Computed values

Within vdW-DF2, Sr2LaFeO6 in Fm-3m (remark: not the ground state; doubtful: the gap is so narrow that the bands may be inverted) is found to have a mean electron mass of 1.11 electron masses.
ZrBa2GeO6 in Fm-3m was studied in r2SCAN (remark: doubtful), where its mean lattice thermal conductivity at 300 K equals 9.687 W/(m K) and its mean lattice thermal conductivity at 300 K with a single isotope of each element equals 9.808 W/(m K).
GaTi2Ge3 in Amm2 (+2.4% (001) biaxial strain) was studied in AM05, where its density of states within about 0.2 eV of the Fermi level equals 0.355 states/eV per atom, its energy relative to the unstrained cell equals 15.79 meV/atom and its mean in-plane stress, positive in tension equals 6.524 GPa.
PtHfSe3Te in P3m1 (+1.5% (0001) biaxial strain) was studied in r²SCAN+D3(BJ), where its lattice constant a equals 3.857 Å, its lattice constant c equals 11.80 Å, its density equals 8.057 g/cm³, its mean distance to the nearest neighbour equals 2.641 Å, its shortest distance from Pt to its first shell of neighbours equals 2.572 Å and its longest distance from Pt to its first shell of neighbours equals 2.631 Å.
BaSiN2 in I-42d (+1.6% (110) biaxial strain) was studied in RS-DDH, where its calculated band gap equals 3.5 eV. In the lab, unstrained BaSiN2 (Cmce) shows a band gap of 4.1 eV (powder, diffuse reflectance).
TiGe2 in I4/mmm (on the lattice of WGe2) was studied in PBEsol, where its calculated band gap equals 0.0 eV. When unstrained TiGe2 (Fddd) is measured, the band gap is 0 eV (metallic, no gap).
Within SevenNet-l3i5 (machine-learned potential), Sn2BaO3 in C2/c is found to have an energy of formation of -1.8 eV per atom.
Pd4Mn4Ge in I4/mmm was studied in PET-OMat-S (machine-learned potential) (remark: not the ground state), where its bulk modulus equals 106 GPa.
AgLaSrS3 in C2/m was studied in PBEsol+D3(BJ), where its mean electron mass equals 0.45 electron masses.
Ta2LiNaS4 in P-3m1 was studied in TPSS, where its hole mass (harmonic mean over directions) equals 0.622 m_e.
Within PET-OMat-S (machine-learned potential), Ru2CaGeP in I4mm is found to have a volume of 17 Å³ per atom.
Within PBEsol, Lu2MgSiO6 in I4/m is found to have a hole mass (harmonic mean over directions) of 2.085 m_e.
Pb2ZnMgBr8 in C2/m was studied in optB88-vdW, where its calculated smallest direct gap equals 3.039 eV.
PtSnTiS6 in R3 was studied in HSE06+D3(BJ), where its calculated smallest direct gap equals 1.575 eV.
ZnAuMg2Ba in I4mm was studied in r2SCAN, where its resistivity times mean free path, ρλ (along c) equals 15.73 10⁻¹⁶ Ω m².
Within PBEsol, Ruddlesden-Popper Zn2K3F7 (+2.4% (100) biaxial strain) is found to have a volume of 15 Å³ per atom. When unstrained Zn2K3F7 (I4/mmm) is measured, the volume is 14.60 Å³/atom (diffraction).